Measurements on PbSnO3 (Fd-3m) at ambient pressure find a volume of 15.39 Å³/atom (diffraction). Calculations on cubic perovskite PbSnO3 (at p = 2 GPa) with LDA yield a cell volume per atom of 13 Å³ per atom. Calculations on GeSiO4 (space group Cc, No. 9) (+1.6% biaxial strain parallel to (001)) with revPBE yield a cell volume per atom of 16 Å³ per atom. Calculations on Pb2RuTiO6 (space group I4/m, No. 87) with PBEsol yield a cell volume per atom of 12 Å³ per atom. In experiments on MgTiO3 (R-3), the volume is 10.25 Å³/atom (diffraction). Calculations on MgTiO3 (space group I4/mcm, No. 140) with MACE-MPA-0 (machine-learned potential) yield a cell volume per atom of 11 Å³ per atom. Calculations on Hf2Zr2C3N (space group R-3m, No. 166) (-1.2% biaxial strain parallel to (0001)) with PBEsol yield a cell volume per atom of 12 Å³ per atom. Calculations on Ta3Ru2 (space group P4/mmm) (at 3 GPa) with PBEsol yield a cell volume per atom of 16 Å³ per atom. Calculations on Y2AlBN4 (space group Cm, No. 8) (at p = 5 GPa) with MACE-MPA-0 (machine-learned potential) yield a cell volume per atom of 13 Å³ per atom. With PBE, we obtain for HgBiO2 (space group P63/mmc, No. 194) (at p = 1.5 GPa) a cell volume per atom of 20 Å³ per atom. Measurements on NbN (Fm-3m) find a volume of 10.52 Å³/atom (diffraction). Calculations on δ-NbN with PBEsol yield a cell volume per atom of 11 Å³ per atom. In the lab, SnTe (Fm-3m) shows a volume of 31.45 Å³/atom (diffraction). Calculations on rock-salt SnTe (space group Fm-3m) with r2SCAN yield a cell volume per atom of 32 Å³ per atom. Measurements on unstrained SrTiO3 (Pm-3m) find a volume of 11.91 Å³/atom (diffraction). With PBE, we obtain for cubic SrTiO3 (space group Pm-3m, No. 221) (-1% biaxial strain parallel to (001)) a cell volume per atom of 12 Å³ per atom. Calculations on WNb2 (space group P-3m1, No. 164) (+0.5% biaxial strain parallel to (0001)) with PBEsol yield a cell volume per atom of 17 Å³ per atom. Experimentally, LaNbO4 (C2/c) has a volume of 13.95 Å³/atom (diffraction). Calculations on tetragonal LaNbO4 with PBEsol yield a cell volume per atom of 14 Å³ per atom. Calculations on Cs2NaSbCl6 double perovskite (space group Fm-3m) with LDA yield a cell volume per atom of 29 Å³ per atom. With PBEsol, we obtain for Ga2AlAsSb2 (space group Imm2, No. 44) a cell volume per atom of 27 Å³ per atom. With MACE-MPA-0 (machine-learned potential), we obtain for IrCo5 (space group Cmmm) (-1% uniaxial strain along [100]) a cell volume per atom of 12 Å³ per atom.